DD-r2SCANH predicts that gallium at the lead position (Ga(Pb)) in orthorhombic lead dichloride (1 out of 8) (remark: doubtful) has a theoretical max. energy gap near E_F of 2.671 eV. In experiments on undoped PbCl2 (orthorhombic, Pnma), the band gap is 4.88 eV (298 K).
HSE06 gives Cu2MgSiS4 (Pmn2_1, orthorhombic) a theoretical max. energy gap near E_F of 3.071 eV and a theoretical HOMO-LUMO energy gap ΔE_HL of 3.071 eV. In experiments on it, the band gap is 3.2 eV (orthorhombic).
rVV10 gives Mn substituting for Pb in alpha-PbO (P4/nmm) (1 in 16) (remark: doubtful: the moment doesn't fit the electron count, so bands are partly filled on this k-mesh) a theoretical max. energy gap near E_F of 1.012 eV and a theoretical HOMO-LUMO energy gap ΔE_HL of 0.000 eV. Experiment gives undoped PbO (tetragonal alpha-PbO, P4/nmm) a band gap of 1.9 eV (optical measurement).
HSE06 predicts that a neutral scandium-on-silver antisite defect (Sc(Ag)) in ScAgSe2 (scandium silver selenide) (R3m, rhombohedral) (supercell size: 28 atoms) has a theoretical max. energy gap near E_F of 1.785 eV and a theoretical HOMO-LUMO energy gap ΔE_HL of 0.031 eV.
HSE06 gives a neutral arsenic monovacancy (V(As)) in GaInAsSb (P222_1, orthorhombic) (supercell size: 32 atoms) a theoretical max. energy gap near E_F of 0.828 eV and a theoretical HOMO-LUMO energy gap ΔE_HL of 0.000 eV.
revTPSS predicts that a neutral bromine-on-bismuth antisite defect (Br(Bi)) in BiSr4Te2Br (I4/mmm, tetragonal) (supercell size: 32 atoms) has a theoretical max. energy gap near E_F of 1.046 eV and a theoretical HOMO-LUMO energy gap ΔE_HL of 0.000 eV.
vdW-DF-C09 gives a neutral sulfur-on-tellurium antisite defect (S(Te)) (site 1 of 2) in Zn4SSeTe2 (R3m, rhombohedral) (supercell size: 32 atoms) a theoretical max. energy gap near E_F of 0.508 eV and a theoretical HOMO-LUMO energy gap ΔE_HL of 0.508 eV.
rVV10 predicts that antimony at the bismuth position (Sb(Bi)) (site 1 of 2) in SiBi4Te7 (P-3m1, trigonal) (1 out of 16) has a theoretical max. energy gap near E_F of 0.383 eV and a theoretical HOMO-LUMO energy gap ΔE_HL of 0.383 eV.
r2SCAN+D3(BJ) predicts that a neutral rubidium monovacancy (V(Rb)) in CsRbPdSe2 (cesium rubidium palladium selenide) (Imm2, orthorhombic) (supercell size: 35 atoms) has a theoretical max. energy gap near E_F of 1.128 eV and a theoretical HOMO-LUMO energy gap ΔE_HL of 0.000 eV.
LDA predicts that Ca2SiS4 (Fddd) has a theoretical max. energy gap near E_F of 2.427 eV and a theoretical HOMO-LUMO energy gap ΔE_HL of 2.427 eV.
HSE06 gives a neutral oxygen monovacancy (V(O)) (4-fold site) in SrPdPt2O6 (strontium palladium platinum oxide) (Cmmm, orthorhombic) (supercell size: 30 atoms) a theoretical max. energy gap near E_F of 0.647 eV and a theoretical HOMO-LUMO energy gap ΔE_HL of 0.647 eV.
HSE06 predicts that Sn substituting for Ta (site 2 of 2) in Ta3N5 (Cmcm) (16.7% Sn) has a theoretical max. energy gap near E_F of 2.276 eV and a theoretical HOMO-LUMO energy gap ΔE_HL of 0.000 eV.
HSE06+D3(BJ) gives V3O7 (trivanadium heptaoxide) (Pmmn, orthorhombic) (remark: doubtful) a theoretical max. energy gap near E_F of 1.886 eV.
B1WC gives As substituting for Sb (site 1 of 3) in SbTe (P-3m1) (1 in 24) (remark: doubtful) a theoretical max. energy gap near E_F of 0.334 eV and a theoretical HOMO-LUMO energy gap ΔE_HL of 0.334 eV.
HSE06 gives Se substituting for Pb in tetragonal PbTiO3 (P4mm) (1 in 6) (remark: doubtful) a theoretical max. energy gap near E_F of 1.816 eV.
HSE06 predicts that a neutral oxygen monovacancy (V(O)) in tetragonal zirconium oxide sulfide (supercell size: 24 atoms) has a theoretical max. energy gap near E_F of 1.657 eV and a theoretical HOMO-LUMO energy gap ΔE_HL of 1.657 eV.